Pd3Cu3Sb2 (space group Pmm2) / DFT (PBE) (remark: doubtful: it includes the strain energy of another functional's geometry) / formation energy -0.16 eV/atom
ordered Mo₀.₄W₀.₆ (space group No. 12) / DFT (PBE) / density of states within about 0.2 eV of the Fermi level 0.495 states/eV per atom
HgCd₅Te₆ (space group No. 156) / DFT (PBEsol) / theoretical smallest direct gap 0.285 eV
PtCo (space group No. 194), opposite spins on successive (0001) layers / TPSS / net magnetic moment 0.00 μB/atom; vs measured: PtCo (tetragonal, P4/mmm): saturation moment per atom 1.18 μB (low temperature)
SnGeSi₄ (space group No. 2), uniaxial strain ε = -1.5% along [010] / HSE03 / theoretical smallest direct gap 1.253 eV
Pb2TeS (space group P4/mmm) / r2SCAN meta-GGA / theoretical band gap 0.31 eV
Ti₃SiS₈ (space group No. 166) / PET-OMAD-S (machine-learned potential) / bulk modulus 52 GPa
ordered Ga₀.₆Al₀.₄N (space group No. 160), +0.75% (0001) biaxial strain / HSE06 hybrid DFT / theoretical band gap 3.58 eV; vs measured: Ga0.6Al0.4N (alloy, wurtzite, P63mc): band gap 4.22 eV (film, 295 K, optical transmission)
magnesium diiodide (MgI₂) (space group No. 194) / DFT (PBEsol) / elastic constant C11 23.50 GPa / elastic constant C12 23.28 GPa / elastic constant C13 10.64 GPa / elastic constant C33 80.99 GPa / elastic constant C44 11.20 GPa
GaLi₂BO₄ (space group No. 12) / DFT (PBEsol) / volume 10.1 Å³/atom
WTiCN (space group No. 160) / r2SCAN meta-GGA / density of states within about 0.2 eV of the Fermi level 0.316 states/eV per atom / mean Fermi velocity 6.463 10⁵ m/s
Zn₂SnMgO₄ (space group No. 12), at 4 GPa / PBE+D3(BJ) / theoretical band gap 0.89 eV
copper monoxide (CuO) (space group No. 131) / DFT (PBEsol) / density of states within about 0.2 eV of the Fermi level 0.548 states/eV per atom / mean Fermi velocity 3.061 10⁵ m/s
ZnMg₂O₃ (space group No. 139), uniaxial strain ε = -1.6% along [100] / SevenNet-0 (machine-learned potential) / lowest optical phonon at the zone centre (negative if imaginary) 152.2 cm⁻¹
Sn₃TiS₈ (space group No. 166) / PET-MAD-S 1.6 (machine-learned potential) / formation energy -0.75 eV/atom
Rh₃GdB (space group No. 221), [110]–[001] shear strain: +4.5% / DFT-LDA / net magnetic moment 1.38 μB/atom; vs measured: unstrained Rh3GdB (cubic perovskite, Pm-3m): saturation moment per atom 1.384 μB (powder, in a saturating field, SQUID magnetometry)
VCoCa₂O₆ (space group No. 123) / DFT (PBE) / formation energy -2.27 eV/atom
sodium lanthanum titanate (NaLaTi₂O₆) (space group No. 123) / SevenNet-l3i5 (machine-learned potential) / volume 12.0 Å³/atom
WMn₃O₆ (space group No. 146) / DFT (PBE) / net magnetic moment 0.50 μB/atom
GeSb₂Se₂Te₂, 2D sheet / HSE06@PBE (remark: doubtful) / electron affinity 5.30 eV
Ti2W2MoS10, sheet / HSE06 hybrid DFT / theoretical band gap 0.46 eV
PtAgCu2 (space group P4/mmm) / revPBE / theoretical band gap 0.00 eV
hexagonal WSi2 (space group P6222), +1.6% biaxial strain in the (0001) plane / SevenNet-l3i5 (machine-learned potential) / energy relative to the unstrained cell 4.361 meV/atom / mean in-plane stress, positive in tension 2.956 GPa
PtHfS₄ (space group No. 10), uniaxial strain ε = +1.6% along [001] / MACE-MPA-0+D3(BJ) (machine-learned potential) / volume 20.1 Å³/atom
NbScN₂O (space group No. 65), uniaxial strain ε = -1% along [010] / HSEsol / theoretical smallest direct gap 2.523 eV
ordered In₀.₅Al₀.₅Sb (space group No. 115), -1% (110) biaxial strain / revTPSS / hole mass (harmonic mean over directions) 0.109 m_e / energy relative to the unstrained cell 1.512 meV/atom / mean in-plane stress, positive in tension -0.695 GPa
AlB₅P₆ (space group No. 38), at 1.5 GPa / PBE+D3(BJ) / volume 15.6 Å³/atom
Au2Cu2In3Sn (space group Pmm2) / optB88-vdW (remark: doubtful: it includes the strain energy of another functional's geometry) / formation energy -0.05 eV/atom
AlZnScO₄ (space group No. 160), (0001)-plane biaxial strain: -3.6%, cell clamped out of plane / DFT (PBEsol) / mean distance to the nearest neighbour 1.880 Å / shortest distance from Zn to its first shell of neighbours 1.899 Å / longest distance from Zn to its first shell of neighbours 1.926 Å
Sb₂STe₂ (space group No. 160), at 1.5 GPa / HSEsol (remark: doubtful: the step to a band edge, which was taken from another method's bands, may not hold here) / theoretical band gap 0.48 eV
SnPbSeTe (space group No. 123), uniaxial strain ε = +1.5% along [100] / PET-MAD-S 1.6 (machine-learned potential) / volume 31.6 Å³/atom
MnSc₂Ba₂O₆ (space group No. 139) / DFT (PBEsol) (remark: doubtful) / density of states within about 0.4 eV of the Fermi level 0.217 states/eV per atom / spin polarisation near the Fermi level -47.90 %